Computed values

wurtzite ZnS (P63mc) by PET-MAD-S 1.6 (machine-learned potential) → elastic stiffness c44 27.85 GPa, Voigt-Reuss-Hill Poisson ratio ν_VRH 0.309, polycrystalline longitudinal elastic wave velocity v_l 5.384 km s⁻¹, polycrystalline shear wave velocity 2.833 km s⁻¹, Debye temperature from elastic constants 349.7 K; vs experiment: C44 = 28.6 GPa, Poisson's ratio = 0.31 (single crystal); ZnS (sphalerite, F-43m): longitudinal speed of sound = 5.38 km/s (isotropic polycrystalline average), transverse speed of sound = 2.56 km/s (mean value for mineral); ZnS (zincblende, F-43m): Debye temperature = 300 K (300 K)